Simulation summary

[HISS] CdHg2Te3 (cadmium mercury telluride) (Cc), (010) face, 6.9 Å film: conduction band minimum below the vacuum level = 3.72 eV
[r2SCAN] CaMg8Rh4 (I4/mmm), Pd substituting for Rh, 25% Pd (remark: doubtful: the average over energy may be far from the value at the Fermi level itself, and can even change the other way): mean density of states in a window of roughly ±0.4 eV centred on E_F = 0.428 states/eV per atom
[OFR2] (101)-oriented ordered Ta1.5Nb0.5Mn surface (P4/mmm), 11.7 Å film (remark: doubtful: it includes the strain energy of another functional's geometry): surface energy = 3.10 J m⁻²
[r2SCAN] MgAg2SiSSe3 (Cm), bromine atom occupying a selenium lattice site (Br_Se) (site 1 of 2), 1 in 12: substitution energy = 0.68 eV
[r2SCAN] Mg4IrPtIn2 intermetallic (P-6m2), (11-20) face, 4.6 Å film (remark: doubtful): mean density of states in a window of roughly ±0.2 eV centred on E_F = 0.418 states/eV per atom
[r2SCAN] Mg4IrRhSn2 intermetallic (P-6m2): mean density of states in a window of roughly ±0.4 eV centred on E_F = 0.380 states/eV per atom
[SevenNet-0 (machine-learned potential)] LaNi2In intermetallic (R-3m): ΔH_f = -0.39 eV atom⁻¹
[r2SCAN+D3(BJ)-ATM] scheelite-type ScVO4, lutetium atom occupying a vanadium lattice site (Lu_V), 1 in 8: substitution energy = 2.59 eV
[r2SCAN] Np2Se5 (neptunium selenide) (P4_2/nmc), (001) face, 15.5 Å film: mean density of states in a window of roughly ±0.2 eV centred on E_F = 0.575 states/eV per atom, spin polarisation near the Fermi level = 80.09 %
[HSE06] InGaS3 (indium gallium sulfide) (P6_1): computed largest gap near E_F = 3.174 eV, computed electronic gap between occupied and empty levels = 3.174 eV [observed: band gap = 2.73 eV (imaging spectroscopic ellipsometry)]
[optB86b-vdW] MoCo2Ni intermetallic (I-4m2): mean density of states in a window of roughly ±0.2 eV centred on E_F = 1.234 states/eV per atom, average electron speed at the Fermi level = 1.923 10⁵ m/s, spin polarisation near the Fermi level = -41.54 %, maximum spin magnetic moment on a single atom = 0.736 μB
[HSE06] SrAs2Se4 (P1): ΔH_f = -0.68 eV atom⁻¹
[r2SCAN+SOC] ordered Hf0.5Zr0.5PdCuAl (P-4m2), gallium atom occupying an aluminum lattice site (Ga_Al) (site 1 of 2), 1 in 8 (remark: doubtful: it includes the strain energy of another functional's geometry): substitution energy = 0.32 eV
[PBEsol] (100)-oriented Na2ZnSiSe4 surface (I-4), 16.6 Å film: average distance from each atom to its closest neighbor = 2.442 Å, z_max − z_min of the slab's atomic positions = 15.96 Å, shortest interatomic distance = 2.210 Å
[PBEsol] TiIrPdCu intermetallic (F-43m): ΔH_f = -0.48 eV atom⁻¹
[HSE12s] Ca2Pt6Pd2P (calcium platinum palladium phosphide) (Cm), gallium atom occupying a platinum lattice site (Ga_Pt) (8-fold site), 1 in 18: mean density of states in a window of roughly ±0.4 eV centred on E_F = 0.333 states/eV per atom